When hexagonal close-packed Re is calculated with DFT (PBE), the DOS near E$_{F}$ (about ±0.2 eV) is 0.782 states/eV per atom and the average electron speed at the Fermi level is 5.160 10⁵ m/s.

We ran PW91 on Hf$_{2}$Ge (I4/mcm) (+0.75% biaxial strain parallel to (001)) and found that its DOS near E$_{F}$ (about ±0.2 eV) is 0.396 states/eV per atom.

We ran WC on H-phase Ti$_{2}$AlC (-1.5% biaxial strain parallel to (0001)) and found that its DOS near E$_{F}$ (about ±0.2 eV) is 0.357 states/eV per atom.

When hexagonal close-packed Li is calculated with DFT-LDA, the DOS near E$_{F}$ (about ±0.2 eV) is 0.495 states/eV per atom and the average electron speed at the Fermi level is 7.490 10⁵ m/s.

We ran DFT-LDA on HfTaCN (P4/mmm) (in the unit cell of TiTaCN) and found that its DOS near E$_{F}$ (about ±0.2 eV) is 0.271 states/eV per atom and its average electron speed at the Fermi level is 9.960 10⁵ m/s.

We ran LDA (VWN) on α-Sn (Fd-3m) and found that its DOS near E$_{F}$ (about ±0.2 eV) is 0.089 states/eV per atom.

When NbO (Pm-3m) (under an applied pressure of 1.5 GPa) is calculated with DFT-LDA, the DOS near E$_{F}$ (about ±0.2 eV) is 0.362 states/eV per atom.

We ran RPBE+D3 on In$_{2}$GaAs$_{3}$ (P-3m1) (remark: doubtful) and found that its DOS near E$_{F}$ (about ±0.2 eV) is 0.521 states/eV per atom.

We ran DFT (PBEsol) on CdI2-type PdTe$_{2}$ (under an applied pressure of 2 GPa) and found that its DOS near E$_{F}$ (about ±0.2 eV) is 0.476 states/eV per atom, its average electron speed at the Fermi level is 6.958 10⁵ m/s, its Hill-averaged shear modulus G$_{H}$ is 35.60 GPa, its VRH-averaged elastic modulus E is 93.47 GPa, its C$_{11}$ is 143.7 GPa and its C$_{12}$ is 62.94 GPa.

When ordered Ta$_{0.5}$Nb$_{0.5}$N (P4/mmm) is calculated with vdW-DF-cx, the DOS near E$_{F}$ (about ±0.2 eV) is 0.473 states/eV per atom.

We ran DFT (PBEsol) on CuAl (Pmmn) (in the unit cell of AgAl) and found that its DOS near E$_{F}$ (about ±0.2 eV) is 0.341 states/eV per atom, its average electron speed at the Fermi level is 7.734 10⁵ m/s, its ħω_p (directional average) is 7.009 eV and its ρ$_{0λ}$ averaged over transport directions is 10.34 10⁻¹⁶ Ω m².

When Os (P6$_{3}$/mmc) (+1.6% biaxial (0001) strain at constant perpendicular cell length) is calculated with DFT (PBEsol), the DOS near E$_{F}$ (about ±0.2 eV) is 0.612 states/eV per atom, the average electron speed at the Fermi level is 7.711 10⁵ m/s, the ħω_p (directional average) is 8.269 eV, the ab-plane unscreened plasma frequency is 7.718 eV, the ħω_p,c is 9.274 eV and the ρ$_{0λ}$ averaged over transport directions is 5.669 10⁻¹⁶ Ω m².

We ran DFT (r2SCAN) on HfTiCN (P3m1) and found that its DOS near E$_{F}$ (about ±0.2 eV) is 0.478 states/eV per atom, its average electron speed at the Fermi level is 3.560 10⁵ m/s, its ħω_p (directional average) is 3.978 eV, its ab-plane unscreened plasma frequency is 3.422 eV, its ħω_p,c is 4.903 eV and its ρ$_{0λ}$ averaged over transport directions is 13.31 10⁻¹⁶ Ω m².

When TiTaCu$_{2}$ (P-6m2) is calculated with DFT (r2SCAN), the DOS near E$_{F}$ (about ±0.2 eV) is 0.966 states/eV per atom, the ħω_p (directional average) is 4.494 eV, the ab-plane unscreened plasma frequency is 4.319 eV, the ħω_p,c is 4.825 eV, the ρ$_{0λ}$ averaged over transport directions is 9.343 10⁻¹⁶ Ω m² and the ab-plane ρ × λ is 9.764 10⁻¹⁶ Ω m².

When LaRu$_{2}$P$_{2}$ (I4/mmm) is calculated with WC, the DOS near E$_{F}$ (about ±0.2 eV) is 0.495 states/eV per atom.

We ran DFT (PBE) on face-centered tetragonal In ([001]–[100] shear strain: +1.5%) and found that its DOS near E$_{F}$ (about ±0.2 eV) is 0.463 states/eV per atom, its average electron speed at the Fermi level is 14.39 10⁵ m/s, its strain energy is 0.200 meV per atom and its tangential stress is 0.110 GPa.

When TiVC$_{2}$ (P4/mmm) is calculated with DFT-LDA, the DOS near E$_{F}$ (about ±0.2 eV) is 0.402 states/eV per atom and the average electron speed at the Fermi level is 4.490 10⁵ m/s.

When WRu2Al (Fm-3m) is calculated with DFT-LDA (remark: doubtful: the average over energy may be far from the value at the Fermi level itself, and can even change the other way), the DOS near E$_{F}$ (about ±0.2 eV) is 1.118 states/eV per atom.

When VMoCSi (P3m1) is calculated with DFT (r2SCAN), the DOS near E$_{F}$ (about ±0.2 eV) is 0.701 states/eV per atom, the average electron speed at the Fermi level is 2.617 10⁵ m/s, the ħω_p (directional average) is 3.721 eV, the ab-plane unscreened plasma frequency is 3.845 eV, the ħω_p,c is 3.461 eV and the ρ$_{0λ}$ averaged over transport directions is 11.73 10⁻¹⁶ Ω m².

When A15 Zr$_{3}$Au (Pm-3n) is calculated with MS2, the DOS near E$_{F}$ (about ±0.2 eV) is 1.018 states/eV per atom.

We ran DFT (PBE) on TaWMoP$_{3}$ (P-6) and found that its DOS near E$_{F}$ (about ±0.2 eV) is 0.321 states/eV per atom.

When Pt is calculated with DFT (PBE), the DOS near E$_{F}$ (about ±0.2 eV) is 1.781 states/eV per atom, the average electron speed at the Fermi level is 4.293 10⁵ m/s, the ħω_p (directional average) is 8.909 eV and the ρ$_{0λ}$ averaged over transport directions is 3.454 10⁻¹⁶ Ω m². Experimentally, it has a plasma energy of 5.1 eV.

When Ti (Fm-3m) is calculated with DFT (PBE), the DOS near E$_{F}$ (about ±0.2 eV) is 1.736 states/eV per atom, the average electron speed at the Fermi level is 3.342 10⁵ m/s, the ħω_p (directional average) is 5.718 eV and the ρ$_{0λ}$ averaged over transport directions is 5.544 10⁻¹⁶ Ω m². As measured, Ti (P63/mmc) has a plasma energy of 2.52 eV (Drude fit by eye to infrared optical constants).

When NbTiN$_{2}$ (P-6m2) is calculated with DFT-LDA, the DOS near E$_{F}$ (about ±0.2 eV) is 0.445 states/eV per atom and the average electron speed at the Fermi level is 3.827 10⁵ m/s.